Ti2Cu3 (P4/nmm): calculated and measured properties

Lattice constant c. Calculations give 13.93 Å with r2SCAN and 13.79 Å with PBEsol. Experiment gives 13.95 Å (Ti2Cu3 type), 13.962 Å (Ti2Cu3 type) and 14.024 Å (Ti2Cu3 type).

Volume. Calculations give 13.74 Å³/atom with HSE06, 13.3 Å³/atom with PBEsol, 13.23 Å³/atom with r2SCAN+D3(BJ), 13.87 Å³/atom with MACE-MPA-0 (machine-learned potential), 13.4 Å³/atom with r2SCAN+rVV10, 13.91 Å³/atom with PBE, 13.54 Å³/atom with r2SCAN, 13.82 Å³/atom with PET-OMat-S (machine-learned potential), 13.82 Å³/atom with SevenNet-l3i5 (machine-learned potential) and 13.82 Å³/atom with SevenNet-0 (machine-learned potential). In the lab it is 13.67 Å³/atom (diffraction).

Lattice constant a. Calculations give 3.118 Å with r2SCAN and 3.107 Å with PBEsol. Experiment gives 3.13 Å (tetragonal).

Formation energy. Calculations give -0.135 eV/atom with r2SCAN+rVV10, -0.135 eV/atom with r2SCAN, -0.127 eV/atom with PET-OMat-S (machine-learned potential), -0.133 eV/atom with PBE, -0.147 eV/atom with SevenNet-0 (machine-learned potential) and -0.131 eV/atom with PBEsol. In the lab it is -46.8 kJ/mol, or -0.09701 eV/atom (formation enthalpy, calorimetry).